Computed values

antiferrodistortive SrTiO$_3$, +1% [100] uniaxial strain / HSE06 / computed band gap 3.31 eV; vs lab value: unstrained SrTiO3 (perovskite, I4/mcm): band gap = 3.26 eV (single crystal, 3 K, optical absorption)
K$_2$Li$_2$PbO$_4$ in C2/m / ωB97X / computed band gap 7.88 eV
ZrCuSn in P6$_3$mc, (0001)-plane biaxial strain: +1.5% / r2SCAN / computed band gap 0.00 eV
Nb4B2SnS in P-6m2 / HSE12+SOC / computed band gap 0.00 eV
NbMoN in Pmn2$_1$ / PBEsol / computed band gap 0.00 eV
BaP in P$\bar{6}$2m / r2SCAN / computed band gap 0.88 eV
Pb$_3$Sn$_3$S$_4$Se$_2$ in P3m1 / HSE06 / computed band gap 0.43 eV
ordered PbSnTeS$_{0.5}$Se$_{0.5}$ in Cm / r²SCANh / computed band gap 0.85 eV
InGa3N4 in R3m / PBEsol0 / computed band gap 2.50 eV; vs lab value: InGa3N4 (alloy, P63mc): band gap = 2.55 eV (film, 105 nm, 295 K, optical transmission)
ordered Ga$_{0.4}$Sc$_{0.6}$N in C2/m / HSE06 / computed band gap 1.93 eV
KAgZn$_3$O$_4$ in Cm / DD-r²SCANH / computed band gap 2.45 eV
defect chalcopyrite MnGa$_2$S$_4$ / PBEsol+DMFT / computed band gap 2.84 eV; vs lab value: band gap = 3.47 eV (single crystal, in the basal plane, spectroscopic ellipsometry)
Ru$_2$PtAl$_3$ in Cmmm, pressure: 4.5 GPa / PBEsol / computed band gap 0.00 eV
RbBe2F5 in C2, +1.5% shear strain between [010] and [100] / LDA / computed band gap 6.90 eV
MgZnO2 in P-4m2, -3% biaxial strain in the (001) plane / r²SCAN0 / computed band gap 4.47 eV; vs lab value: Mg0.5Zn0.5O (alloy): band gap = 4.5 eV (film, metastable solid solution)
Ge2HfN4 in R3m / HSEsol / computed band gap 2.17 eV
ZnTiN2 in I-42d, +1.5% biaxial strain in the (001) plane / SG4 / computed band gap 1.72 eV
4H-SiC, (0001) in-plane biaxial strain of -3.6%, no out-of-plane cell relaxation / DD-RSH-CAM / computed band gap 3.13 eV; vs lab value: unstrained SiC (4H, P63mc): band gap = 3.26 eV (300 K)
WSTe in R3m, (0001)-plane biaxial strain: +1% / HSE06+D3(BJ) / computed band gap 0.73 eV
tetragonal PdO in P4$_2$/mmc, +3% [001] uniaxial strain, lateral dimensions fixed / HSE06 / computed band gap 0.82 eV; vs lab value: unstrained PdO (P42/mmc): optical gap = 0.8 eV (298 K, Kramers-Kronig analysis)
BaWS$_4$ in I4$_1$/a / DSH / computed band gap 2.91 eV
Sc$_2$GeS in R$\bar{3}$m, in the Sc$_2$SiS lattice / HSE06 / computed band gap 0.00 eV
AgTlGeF$_6$ in P312, (0001)-plane biaxial strain: -3% / HSE06 / computed band gap 4.93 eV
tetragonal CdAg$_2$I$_4$ in I$\bar{4}$2m / r2SCAN / computed band gap 2.24 eV
AuCuIn2Se4 in I-4 / HSE06 / computed band gap 0.44 eV
ordered In$_{0.4}$Ga$_{0.6}$Sb$_{0.2}$As$_{0.8}$ in R3m / r2SCAN / computed band gap 0.00 eV
HfPdAgAl in F$\bar{4}$3m, pressure: 10 GPa / HISS+SOC / computed band gap 0.00 eV
tetragonal rutile SnO$_2$, +3.6% [001] uniaxial strain, lateral dimensions fixed / PBEsol / computed band gap 0.35 eV; vs lab value: SnO2 (P42/mnm): band gap = 3.6 eV (n-type)
PtNiGeSi in Pmm2, pressure: 5 GPa / HSEsol / computed band gap 0.00 eV
HgCdSe2 in Cm, at 4 GPa / HSE06 / computed band gap 0.78 eV
In$_5$GaP$_2$Sb$_4$ in Cm / r²SCAN+D3(BJ) / computed band gap 0.00 eV
Sc$_3$OsRuAu in I4/mmm / HSEsol / computed band gap 0.00 eV